First-principles data

| formula | symmetry | system | expt. | theory | remark | calculated band gap [eV] |
|---|---|---|---|---|---|---|
| CsClF6 | R-3 | (11-20) surface, 3.9 Å film | - | DFT-LDA | - | 2.78 |
| CsKNaP(10-10) surface | #164 | 4.5 Å film | - | r2SCAN+D3(BJ) | - | 0.22 |
| YMoN3 | C2/c | - | - | HSE06 hybrid DFT | - | 2.99 |
| CoAuSn4 | - | (10-10) film, about 8 Å thick ({211} on the underlying cubic axes), with Bi for the outermost Sn | - | HSE12s | - | 0.00 |
| Y2ScGaN4(010) surface | #12 | 8.1 Å film | - | GGA-PBEsol | - | 0.81 |
| MgCd2ZnO4 | C2/m | - | - | r2SCAN+rVV10 | - | 1.13 |
| Y2PtSi | - | thin film exposing the (001) face, about 7 Å thick (on the ordered crystal's own axes), with Lu for the outermost Y | - | HSEsol+SOC | - | 0.00 |
| LaY3In2 | #26 | - | - | HSE12 | - | 0.00 |
| MnFe6Ge6(10-11) surface | #191 | 11.3 Å film | - | GGA-PBEsol | - | 0.00 |
| ordered In0.25Ga0.75(100) surface | #139 | 6.1 Å film | - | HISS | - | 0.00 |
| barium hexafluorotitanate (BaTiF6) | #166 | (11-20) slab, 7.4 Å film | - | GGA-PBEsol | - | 4.85 |
| TaNi2Te2 | #62 | 2D form, 2 layers | - | r2SCAN+D3(BJ) | - | 0.00 |
| BaSrGa2F10 | #5 | - | - | M06-SX | - | 8.88 |
| PbSn2S2Se | Cmc21 | (110) surface, 11.3 Å film | - | HSE06 hybrid DFT | doubtful: the cell's symmetry or starting geometry may have kept it from a lower structure | 1.89 |
| CaYPt2 | P4/mmm | (110) surface, 9.8 Å film | - | HISS+SOC | - | 0.00 |
| ZrTi2WN2(010) surface | #38 | 3.5 Å film | - | GGA-PBEsol | - | 0.00 |
| BaLaAl2Ge2 | P-3m1 | (11-20) surface, 8.6 Å film | - | HSE06 hybrid DFT | - | 0.00 |
| Cr2AlInSe6 | #8 | - | - | HSE06 hybrid DFT | - | 1.00 |
| Be2ZnTe3(010) surface | #9 | 18.3 Å film | - | HISS+SOC | - | 2.55 |
| Sr6Te5Se | C2/m | - | - | rSCAN | - | 2.13 |
| CdHg2Zn2Se5 | Imm2 | - | - | SCAN+rVV10 | - | 0.16 |
| CaPdBN | P4/nmm | - | - | HSE06 hybrid DFT | - | 0.00 |
| SrPd2InSi(100) surface | #129 | 4.3 Å film | - | HISS | - | 0.00 |
| Ag2CdSiS4(100) surface | #121 | 13.8 Å film | bulk Ag2CdSiS4 (Pmn21): band gap 2.56 eV (powder, diffuse reflectance) | r2SCAN meta-GGA | - | 1.08 |